First-principles data

* SnSi5C6 (P3m1), +0.75% biaxial strain in the (10-10) plane: PET-MAD-S 1.6 (machine-learned potential) energy difference ΔE with respect to the unstrained lattice 1.861 meV/atom, average in-plane stress (tensile positive) 3.490 GPa
* NiAg (R-3m), +1% uniaxial strain along [0001]: DFT (PBEsol) a-axis lattice constant 2.683 Å, lattice parameter c 13.09 Å, calculated density 10.17 g/cm^3, mean nearest-neighbour (NN) spacing 2.675 Å, shortest Ni–X distance (X in the first shell) 2.675 Å, longest Ni bond length in the first coordination shell 2.683 Å
* Cd3Mg3S5Se (P3m1): DFT (PBEsol) formation energy -0.98 eV atom⁻¹
* C2N2Nb3Ta (I4/mmm), (001) biaxial strain, ε∥ = -1.5%, ε⊥ = 0: DFT (PBEsol) N(E) within ~0.2 eV of EF 0.388 states/eV per atom, energy difference ΔE with respect to the unstrained lattice 13.81 meV/atom, average in-plane stress (tensile positive) -14.33 GPa
* titanium molybdenum nitride (TiMoN) (I-4m2), (001) biaxial strain, ε∥ = +1.6%, ε⊥ = 0: DFT (r2SCAN) N(E) within ~0.2 eV of EF 0.530 states/eV per atom, energy difference ΔE with respect to the unstrained lattice 11.04 meV/atom, average in-plane stress (tensile positive) 8.945 GPa
* lead hafnium titanium oxide (Pb2HfTiO6) (Fm-3m), +1% biaxial strain parallel to (001): mBJ (remark: doubtful) me* 1.18 mₑ
* gallium aluminum phosphide (GaAlP2) (R3m): GFN1-xTB (tight binding) cell volume per atom 21.9 Å³ per atom
* sodium lithium niobium oxide (NaLiNb2O6) (R3), +2.4% biaxial strain parallel to (0001): DFT (PBEsol) (0001) out-of-plane strain -1.264 %
* scandium aluminum nitride (ScAlN2) (P4/mmm), -1% biaxial strain parallel to (001): PET-MAD-S 1.6 (machine-learned potential) cell volume per atom 9.8 Å³ per atom
* Hf2TiS5Se, sheet: DFT (PBEsol) ionization potential 5.95 eV
* demicheleite-(Cl) (BiClS), uniaxial strain ∥ [010]: -1.5%: r²SCAN+rVV10 calculated Eg 2.12 eV; vs experiment: unstrained BiClS (Pnma): band gap 1.89 eV (experimental value quoted from Springer Materials)
* MgZnO2 (Pmn21), -1% uniaxial strain along [010]: rigid-ion Morse (force field) cell volume per atom 11.8 Å³ per atom
* cobalt hafnium silicide (Co2HfSi2) (I4/mmm), -1.5% biaxial strain parallel to (001): DFT (PBE) N(E) within ~0.2 eV of EF 0.460 states/eV per atom, energy difference ΔE with respect to the unstrained lattice 6.885 meV/atom, average in-plane stress (tensile positive) -5.583 GPa
* zirconium tantalum carbide (ZrTa2C3) (P-3m1), (0001) biaxial strain, ε∥ = +3.6%, ε⊥ = 0: DFT (r2SCAN) mean nearest-neighbour (NN) spacing 2.314 Å, shortest Zr–X distance (X in the first shell) 2.369 Å, longest Zr bond length in the first coordination shell 2.389 Å
* Pt2S3Se3Ti, ultrathin sheet, at the lattice parameters of SnPt2Se3S3: HSEsol (remark: doubtful) electron affinity (EA) 5.14 eV
* TaSe2, sheet, +1.5% uniaxial strain along a shortest lattice vector: DFT (r2SCAN) N(E) within ~0.2 eV of EF 0.772 states/eV per atom, energy difference ΔE with respect to the unstrained lattice 2.235 meV/atom, uniaxial membrane stress (negative in compression) 1.342 N/m